Experiment gives unstrained Nb4O5 (P42/nmc) a = 6.651, c = 4.814 Å (diffraction). r2SCAN gives the niobium oxide Nb₄O₅ (space group P4₂/nmc) (+1.2% biaxial strain parallel to (100)) a lattice constant c of 4.868 Å, a density of 6.938 g/cm³, a mean distance to the nearest neighbour of 2.102 Å, a shortest distance from O to its first shell of neighbours of 2.087 Å, a longest distance from O to its first shell of neighbours of 2.215 Å and a strain normal to the (100) plane of -1.088 %. PET-OMat-S (machine-learned potential) predicts that the Co-Zn-Pb compound Co₃Zn₂Pb (space group P-3m1) has an energy of formation of 0.21 eV per atom.